First-principles data

Q: What does DFT-PBEsol give for YBiIn2O6 (P-3m1)?
A: The atomic volume is 15 Å³ per atom.

Task: estimate the DFT-PBEsol result for Cr2MoCN2 (Amm2) (at 4 GPa).
Answer: atomic volume 9 Å³ per atom

Task: estimate the PET-OMat-S (machine-learned potential) result for MnPtTe2 (P-3m1).
Answer: atomic volume 22 Å³ per atom

Task: estimate the PET-OMat-S (machine-learned potential) result for NaLiTa2O6 (Fm-3m) (at 2.5 GPa).
Answer: atomic volume 12 Å³ per atom

Q: What does rev-vdW-DF2 give for SnGeSSe (Pmc2_1)?
A: The atomic volume is 24 Å³ per atom.

Task: estimate the DFT-PBE result for CdHg4Se5 (I-4m2).
Answer: atomic volume 31 Å³ per atom

In the lab, ZrGeO4 (I41/a) shows a volume of 10.41 Å³/atom (diffraction).
Q: What does DFT-r2SCAN give for zirconium germanate (ZrGeO4) (I-4m2)?
A: The atomic volume is 12 Å³ per atom.

Q: What does DFT-PBE give for LiBa2V2Ge (Fddd)?
A: The atomic volume is 28 Å³ per atom.